r2SCAN meta-GGA predicts that In2Al3N3P2 [R3m] (uniaxial strain ∥ [0001]: -3%) has an average volume per atom of 16 Å³ per atom. r2SCAN+D3(BJ) gives Ta4Te7S [Pm] (biaxial ε∥ = +3%, (001) plane) an average volume per atom of 27 Å³ per atom. As measured, InN (P63mc) at ambient pressure has a volume of 15.39 Å³/atom (diffraction). rSCAN gives cubic indium mononitride (at 5 GPa) an average volume per atom of 15 Å³ per atom. DFT (PBEsol) predicts that Cu4Zr2Te5S [Cm] (biaxial ε∥ = +3%, (001) plane) has an average volume per atom of 24 Å³ per atom. PET-OMAD-S (machine-learned potential) gives CoPdS3 [R3c] an average volume per atom of 15 Å³ per atom. r2SCAN meta-GGA gives Mg2ScBiO6 [R3] an average volume per atom of 12 Å³ per atom. r2SCAN+D3(BJ) predicts that C10H7As3 [P-1] has an average volume per atom of 13 Å³ per atom. r2SCAN meta-GGA predicts that Li2MnSiSe4 [I-42m] (biaxial ε∥ = +2.25%, (001) plane) has an average volume per atom of 23 Å³ per atom. DFT (PBEsol) gives CoNi7B4 [Amm2] (uniaxial strain ∥ [001]: +1%) an average volume per atom of 9 Å³ per atom. r2SCAN meta-GGA predicts that Ga2SSe2 [I41md] (at 2 GPa) has an average volume per atom of 26 Å³ per atom. SCAN predicts that A15 Cr3Ru [Pm-3n] has an average volume per atom of 12 Å³ per atom. Experimentally, MnTe (P63/mmc) has a volume of 25.25 Å³/atom (diffraction). DFT (PBEsol) gives MnTe [R-3m] an average volume per atom of 23 Å³ per atom. r2SCAN meta-GGA gives Rb5AgAs2 [R-3m] an average volume per atom of 36 Å³ per atom. SevenNet-0 (machine-learned potential) predicts that FeTi2Si2 [Immm] has an average volume per atom of 14 Å³ per atom. Measurements on CdO (Fm-3m) find a volume of 12.94 Å³/atom (diffraction). DFT (PBEsol) gives rocksalt cadmium monoxide an average volume per atom of 13 Å³ per atom. PET-OMAD-S+D3(BJ) (machine-learned potential) gives Zr5SSe9 [P3m1] (at 4.5 GPa) an average volume per atom of 21 Å³ per atom. In the lab, BaBiO3 (C2/m) shows a volume of 16.35 Å³/atom (diffraction). mBEEF predicts that BaBiO3 [Pm-3m] has an average volume per atom of 17 Å³ per atom. r2SCAN meta-GGA predicts that InAl2Sb3 [Imm2] has an average volume per atom of 31 Å³ per atom. Stillinger-Weber (force field) predicts that Cd3Zn3Se5Te [P3m1] (biaxial ε∥ = +1.6%, (0001) plane) has an average volume per atom of 27 Å³ per atom. DFT (PBEsol) predicts that high-temperature barium metasilicate (biaxial ε∥ = -1.2%, (001) plane) has an average volume per atom of 16 Å³ per atom. OFR2 predicts that Ti7Mn2 [C2/m] (biaxial ε∥ = +0.8%, (001) plane) has an average volume per atom of 15 Å³ per atom. r2SCAN meta-GGA gives Ge3Si2C [Cm] (biaxial ε∥ = +1%, (001) plane) an average volume per atom of 18 Å³ per atom. r2SCAN meta-GGA gives Hg2Cd4S3Se3 [P3m1] (at 2 GPa) an average volume per atom of 26 Å³ per atom. N12 predicts that ZrAgAl [P-62m] has an average volume per atom of 19 Å³ per atom.